First-principles data

With DFT (PBEsol), we obtain for cubic MgMn$_4$Nb (F$\bar{4}$3m) a bulk modulus of 212 GPa. With DFT (PBEsol), we obtain for cubic ordered Zr$_{0.5}$Hf$_{0.5}$V$_2$ (F$\bar{4}$3m) a density of states within about 0.2 eV of the Fermi level of 1.964 states/eV per atom. Calculations on monoclinic Zn$_2$SnCdTe$_4$ (C2/m) with DFT (PBEsol) yield a bulk modulus of 58 GPa. With DFT (PBEsol), we obtain for tetragonal Mn$_3$Al$_2$Nb (P4/mmm) (lattice parameters set to HfAl$_2$Mn$_3$ values) (remark: doubtful: it relaxed to a cell whose proportions differ from the given one's by over 8%) a lowest optical phonon at the zone centre (negative if imaginary) of 130.9 cm⁻¹. With r2SCANh, we obtain for monoclinic Zn$_2$CaK$_2$Te$_4$ (C2/m) a theoretical band gap of 2.21 eV. Calculations on tetragonal In$_4$TaHf (P4/mmm) (+2% (001) biaxial strain, out-of-plane dimension fixed) with DFT (PBEsol) yield a density of states within about 0.2 eV of the Fermi level of 0.509 states/eV per atom, an energy relative to the unstrained cell of 10.99 meV/atom and a mean in-plane stress, positive in tension of 3.821 GPa. With DFT (r2SCAN), we obtain for monoclinic TaCa$_2$N$_3$ (C2/c) a volume of 15.3 Å³/atom. With r2SCAN+rVV10+SOC, we obtain for orthorhombic Mo$_4$VNb (Cmmm) a volume of 15.5 Å³/atom. With DFT (r2SCAN), we obtain for monoclinic Ga$_2$MoTi$_2$ (C2/m) a density of 7.046 g/cm³, a mean distance to the nearest neighbour of 2.608 Å, a lattice constant a of 12.89 Å, a lattice constant b of 4.338 Å, a lattice constant c of 2.853 Å and a β of the conventional cell of 101.9 °. With DFT (LDA), we obtain for Na2In2SeTe3 (C2) a volume of 33.6 Å³/atom. With r2SCAN+D3(BJ)+SOC, we obtain for Bi2O2S (Pnnm) (+1% uniaxial strain along [001]) a volume of 17.9 Å³/atom. Calculations on hexagonal TaZrSi (P$\bar{6}$2m) with hybrid DFT (HSE06) yield a density of states within about 0.2 eV of the Fermi level of 0.786 states/eV per atom. With PBEsol+D3(BJ), we obtain for orthorhombic BaSeBr (Immm) an electron effective mass of 0.54 m_e. With DFT (PBEsol), we obtain for orthorhombic CuIr$_3$ (Pmmm) a density of states within about 0.2 eV of the Fermi level of 0.920 states/eV per atom, a mean Fermi velocity of 3.968 10⁵ m/s, a shear modulus (Hill average) of 155.1 GPa, a Young's modulus (Hill average) of 401.9 GPa, a Drude plasma energy (mean over directions) of 6.267 eV and a resistivity times mean free path, ρλ (mean over directions) of 6.608 10⁻¹⁶ Ω m². Calculations on SnGeAs2 (Cm) with HSE06+D3(BJ) (remark: doubtful: it includes the strain energy of another functional's geometry) yield an energy of mixing from GeAs and SnAs in the C2/m structure of 15.28 meV/atom. Calculations on In2Ga5AlP8 (P3m1) with GFN1-xTB (tight binding) yield a lowest optical phonon at the zone centre (negative if imaginary) of 29.68 cm⁻¹. Calculations on TiSi3C4 (Amm2) with mBEEF (remark: doubtful) yield a hole mass (harmonic mean over directions) of 1.400 m_e. Calculations on Ti2Nb2CN3 (Amm2) with DFT (r2SCAN) yield a theoretical band gap of 0.00 eV. With WC, we obtain for MgCdZnSe3 (P1) a theoretical band gap of 1.25 eV. With DFT (PBEsol), we obtain for cubic ordered VCoSi$_{0.25}$Ge$_{0.75}$ (P$\bar{4}$3m) (P = 8 GPa) a lowest optical phonon at the zone centre (negative if imaginary) of 157.7 cm⁻¹. Calculations on Y2Sc2InN5 (Immm) with DFT (PBEsol) yield a transverse speed of sound in a polycrystal of 4.577 km/s and an elastic Debye temperature of 645.5 K. Calculations on cubic RhIrY$_2$ (Fm$\bar{3}$m) with r2SCAN+D3(BJ)-ATM yield a volume of 19.7 Å³/atom. With DFT (r2SCAN), we obtain for orthorhombic ordered Ta$_{1.5}$Nb$_{1.5}$Pt (Pmm2) (remark: doubtful) an electron-phonon coupling constant λ of 1.557 and an electrons' mean free path at 300 K of 0.835 nm. Calculations on Pt2Mo-type Ni$_2$V (Immm) (biaxial ε$_∥$ = -0.8%, (001) plane) with hybrid DFT (HSE06) yield a volume of 10.9 Å³/atom. Experimentally, unstrained Ni2V (Immm) has a volume of 11.57 Å³/atom (diffraction).